At the GGA-PBEsol level, scotlandite (lead sulfite) ((010)-plane biaxial strain: +2.25%) shows a cell length a of 4.575 Å, a b lattice parameter of 5.238 Å, a lattice constant c of 6.458 Å, a calculated density of 6.410 g/cm^3, a mean nearest-neighbour distance of 1.750 Å and a shortest bond length from O to its first coordination sphere of 1.542 Å. When PbSO3 (P21/m) is measured, a = 4.542, b = 5.333, c = 6.413 Å (single crystal, X-ray diffraction, on the paper's own axes). When unstrained PbSO3 (scotlandite, P21/m) is measured, the density is 6.456 g/cm³ (calculated from X-ray cell). At the GGA-PBE level, Co2 Ho6 In1 [Immm] shows an atomic volume of 24.8 Å³ per atom. According to HSE06 hybrid DFT, a two-dimensional (2D) nanosheet of Bi2 Cl2 I1 P1 has a VBM depth below vacuum of 5.56 eV. According to PET-OMAD-S (machine-learned potential), Pb1 S2 Ta1 [P63/mmc] has an atomic volume of 21.3 Å³ per atom. At the GGA-PBEsol level, Ir1 Pd1 [R-3m] shows a cell length a of 2.725 Å, a lattice constant c of 26.62 Å, a calculated density of 17.38 g/cm^3, a mean nearest-neighbour distance of 2.690 Å, a shortest bond length from Pd to its first coordination sphere of 2.725 Å and a first-shell Pd bond distance (max.) of 2.762 Å. At the GGA-PBEsol level, AgHV2O6 [R3] shows a mh* (harmonic average over directions) of 1.657 m_e. At the vdW-DF-C09 level, beta′-ZnAg shows a bulk modulus B0 of 126 GPa. According to rigid-ion Morse (force field), Ge1 Mg4 O8 Si1 [P3m1] ((0001)-plane biaxial strain: +1.5%) has an energy difference ΔE with respect to the unstrained lattice of 2.955 meV per atom and a mean in-plane stress σ∥ (positive = tensile) of 2.744 GPa. At the rev-vdW-DF2 level, B1 N2 Sc1 [P3m1] shows a CBM effective mass of 1.01 m_e. According to GGA-PBEsol, Hg1 Se2 Te4 Zn5 [P3m1] (remark: doubtful: the gap is so narrow that the bands may be inverted) has a CBM effective mass of 0.05 m_e. At the r2SCAN meta-GGA level, SiGe [C2/c] (at 1.5 GPa) (remark: doubtful) shows a CBM effective mass of 0.26 m_e. According to GGA-PBE, Cr3 Mn5 Ta4 [P-6m2] has an atomic volume of 13.5 Å³ per atom.